1. AgInAu2Sn2 (R3m): DFT (r2SCAN) ΔHf -0.14 eV/atom
2. orthorhombic CuGeO3: hybrid DFT (HSE06) (remark: not the ground state) computed VBM–CBM gap 3.33 eV [measured: optical gap 3.5 eV (roughly, at an unstated temperature, from the absorption edge)]
3. Ni3In (P63/mmc), -0.8% uniaxial strain along [1-100]: WC total magnetic moment per atom 0.13 μ_B/atom
4. Ba3MoO6 (C2/m): DFT (r2SCAN) lowest Γ-point phonon frequency excluding acoustic modes (imaginary reported as negative) 68.36 1/cm, average high-frequency dielectric constant 4.468, static refractive index n(0) averaged over directions 2.114
5. MoAs2 (C2/m), -1.6% biaxial strain in the (001) plane: DFT (PBEsol) DOS near EF (about ±0.2 eV) 0.311 states/eV per atom, ΔE vs. the undeformed cell 8.354 meV atom⁻¹, average of the two in-plane principal stresses (tension taken as positive) -5.304 GPa
6. YMgRh2Ge2 (P-3m1): DFT (PBEsol) single-crystal elastic constant C33 160.0 GPa, single-crystal elastic constant C44 59.20 GPa, directionally averaged bare plasma frequency 4.829 eV, in-plane Drude plasma frequency 5.060 eV, bare c-axis plasma frequency ωp,c 4.328 eV, directionally averaged resistivity–mean free path product 12.76 10⁻¹⁶ Ω m²
7. Sr2Cd4AlInSi2 (C2): DFT (r2SCAN) DOS near EF (about ±0.2 eV) 0.214 states/eV per atom
8. PbTe2 (I4/mcm): SevenNet-0 (machine-learned potential) mean atomic volume 34.2 A^3/atom